crystal, space group, case, method, remark, result, measured
orthorhombic RhNi₅Cu₂Al₈ intermetallic, Cmmm, -, DFT (PBEsol), -, volume 12 Å³/atom, -
monoclinic Mg₂CdHgTe₄ (magnesium cadmium mercury telluride), Cm, +1.5% biaxial (001) strain at constant perpendicular cell length, HSE06@PBE, -, calculated smallest direct gap 1.643 eV, -
In2NP, Pmc21, +1% uniaxial strain along [100], SevenNet-l3i5+D3(BJ) (machine-learned potential), -, lowest optical phonon at the zone centre (negative if imaginary) 58.74 cm⁻¹, -
Sn2S2SeTe, P3m1, P3m1 order with 20% unlike pairs, PBEsol+D3, doubtful: it includes the strain energy of another functional's geometry, energy relative to the P3m1 order with 40% unlike pairs 1.335 meV/atom, -
WMo3S8, P-6m2, -, PBE+D3(BJ), -, mean electron effective mass 0.59 m_e, -
tetragonal TmV₄Co₄Ni₄ intermetallic, I4/mmm, -, DFT (PBE), 4f levels left out, "calculated gap between filled and empty bands at the mesh's k-points, which can be wider than the band gap (0 if under 0.1 eV) 0.00 eV", -
monoclinic NbTi₃Si₂Ge₂, Pm, -, DFT (LDA), doubtful: it includes the strain energy of another functional's geometry, formation energy -0.5 eV/atom, -
TiVSe₂Te₂, -, 2D sheet, DFT (LDA), doubtful, work function 4.8 eV, -
orthorhombic Sc₂NbVAl₄Sb₄, C222, -, DFT (PBEsol), -, formation energy -0.3 eV/atom, -
hexagonal WMoS₂Se₂, P6̄m2, -, PBE+D3(BJ), -, elastic constant C13 12.05 GPa; elastic constant C33 68.01 GPa; elastic constant C44 22.70 GPa, -
orthorhombic PbZrO₃ (lead zirconate), Amm2, -, DFT (LDA), -, volume 14 Å³/atom, volume = 14.36 Å³/atom (diffraction)
hexagonal InGaSSe, P6̄m2, "(0001) biaxial strain, ε = -1%", PBE+D3(BJ), -, "energy relative to the unstrained cell 1.690 meV/atom; mean in-plane stress, positive in tension -1.019 GPa", -
Mo₆SnS₈ Chevrel phase, -, "(101̄0) biaxial strain, ε = +1.6%", GFN1-xTB (tight binding), -, "density of states within about 0.4 eV of the Fermi level 0.599 states/eV per atom; energy relative to the unstrained cell 4.620 meV/atom; mean in-plane stress, positive in tension 2.497 GPa", -
α-MoSi2, I4/mmm, -1% biaxial strain in the (110) plane, DFT (PBE), -, strain normal to the (110) plane 0.346 %, -
monoclinic CoPd₃GeSi₃, Pm, "(001) biaxial strain, ε = -1%", DFT (PBEsol), -, volume 14 Å³/atom, -
tetragonal HfTiN₂ (hafnium titanium nitride), P4/mmm, -, DFT (PBEsol), without LO-TO splitting, highest zone-center phonon frequency 575 cm-1, -